First-principles data

TiRu2Ge (Fm-3m), +5.4% shear strain between [110] and [001] by r2SCAN meta-GGA => DOS within ~0.2 eV of E_F 0.045 states/eV per atom, strain-induced change in total energy 15.76 meV per atom, shear stress 6.826 GPa
cupric oxide (P4_2/mmc) by HSE06 hybrid DFT (remark: doubtful: it includes the strain energy of another functional's geometry) => ΔH_f -0.39 eV/atom; vs expt.: CuO (monoclinic, C2/c): formation enthalpy = -157.3 kJ/mol
Ti4RuPd (P4/mmm), biaxial ε_∥ = -1%, (001) plane by r2SCAN meta-GGA => calculated VBM–CBM gap 0.00 eV
Mg2PbSiP4 (I-4) by HSE06 hybrid DFT => ΔH_f -0.33 eV/atom
zincblende gallium arsenide (F-43m), under uniaxial strain of +2.4% in the [111] direction by DFT-LDA => strain-induced change in total energy 5.335 meV per atom, uniaxial stress σ (positive in tension) 3.167 GPa
In4GaNSb4 (R3m) by GGA-PBEsol => ΔH_f 0.14 eV/atom
CuTaN2 (R-3m) by r2SCAN meta-GGA => crystal density 10.56 g/cm^3, average nearest-neighbor distance 2.159 Å, lattice parameter a 3.137 Å, c-axis length 15.09 Å, Cu-site bond length averaged over the 6 nearest neighbours 2.311 Å; vs expt.: a = 3.136, c = 17.438 Å (293 K, diffraction)
InCu (P6_3/mmc) by r2SCAN-L => calculated VBM–CBM gap 0.00 eV
Ir2Cu (I4/mmm) by HSE06 hybrid DFT => DOS within ~0.2 eV of E_F 0.553 states/eV per atom, mean Fermi velocity ⟨v_F⟩ 5.110 10⁵ m/s
NaMgRhH6 (F-43m) by GGA-PBEsol => minimum optical phonon frequency ω_min at the Γ point (imaginary modes negative) 146.5 1/cm, average high-frequency dielectric constant 4.725, polarization-averaged long-wavelength refractive index 2.174, Δn (n_e − n_o) 0.000
SnGe5 (Imm2) by GFN1-xTB (tight binding) => volume per atom 25.4 A^3/atom
EuTi2Ir2 (I4/mmm) by r2SCAN meta-GGA => v_t (polycrystal) 1.776 km s⁻¹, elastic-constant Debye temperature T_D 221.1 K
TiNiCuAl (P-6m2) by r2SCAN meta-GGA => phonon contribution to the basal-plane electrical resistivity at 300 K 63.99 μΩ cm, phonon-induced electrical resistivity in the c direction at 300 K 185.5 μΩ cm, dimensionless electron–phonon coupling λ_el-ph 0.942, average distance an electron travels between collisions at 300 K 3.581 nm
titanium aluminide (P2_1/m) by MS-B86bl => ΔH_f -0.37 eV/atom; vs expt.: TiAl (P4/mmm): formation enthalpy = -75 kJ/mol
NaLi2P (R3m) by HSE06 hybrid DFT => ΔH_f -0.59 eV/atom
Zr2CSb (P6_3/mmc) by HSE06 hybrid DFT => volume per atom 17.7 A^3/atom
W2RuPt (P4/mmm) by r2SCAN meta-GGA (remark: doubtful) => DOS within ~0.2 eV of E_F 0.441 states/eV per atom
Sb2GaN2As (P3m1) by HSE06 hybrid DFT (remark: without LO-TO splitting) => highest optical phonon frequency at Γ 546 1/cm
TiP2S6 (R3) by optB88-vdW => volume per atom 22.2 A^3/atom; vs expt.: TiP2S6 (Fdd2): volume = 24.13 Å³/atom (diffraction)
Cd4PbSTe4 (R3m) by GGA-PBEsol => volume per atom 34.0 A^3/atom
Cd8SeTe7 (P-4m2) by GW (G₀W₀@r2SCAN) => calculated lowest direct bandgap 1.323 eV
Ti3C (Cmmm) by GGA-PBEsol => ΔH_f -0.44 eV/atom
MgNbZn2 (Fm-3m) by MACE-MPA-0 (machine-learned potential) => G_VRH 43.88 GPa, aggregate Young's modulus Y (VRH) 110.0 GPa, elastic stiffness c11 100.2 GPa, elastic stiffness c12 61.62 GPa, elastic stiffness c44 75.32 GPa, VRH Poisson's ratio 0.254
CdZn4Se4Te (Imm2) by GGA-PBEsol => G_VRH 23.83 GPa, aggregate Young's modulus Y (VRH) 63.00 GPa, VRH Poisson's ratio 0.322, longitudinal wave velocity of the polycrystalline aggregate 4.044 km s⁻¹, v_t (polycrystal) 2.073 km s⁻¹
InNH2 (R3m) by PET-MAD-S 1.6+D3(BJ) (machine-learned potential) => volume per atom 13.5 A^3/atom
CsCuAlF6 (C2) by r2SCAN+rVV10 => volume per atom 16.5 A^3/atom
TiRu4Pt (F-43m) by DFT-LDA => calculated VBM–CBM gap 0.00 eV
Cu7Al (Fm-3m), keeping the Rh7Al lattice by GGA-PBEsol => DOS within ~0.2 eV of E_F 0.282 states/eV per atom
lithium nitrate (R-3c) by GGA-PBEsol (remark: without LO-TO splitting) => highest optical phonon frequency at Γ 1410 1/cm; vs expt.: highest zone-centre phonon = 1385 cm⁻¹ (single crystal, polarized Raman spectroscopy)
IrNi5 (Cmmm), under biaxial strain of -2.25% in the (010) plane, other dimensions fixed by SevenNet-l3i5 (machine-learned potential) => minimum optical phonon frequency ω_min at the Γ point (imaginary modes negative) 140.6 1/cm
Ga3AlBi3As (Pm) by MACE-MPA-0 (machine-learned potential) => volume per atom 30.6 A^3/atom
CsCdTlCl6 (P312), +1.5% biaxial strain in the (0001) plane, other dimensions held by r2SCAN meta-GGA => static ε_r 7.0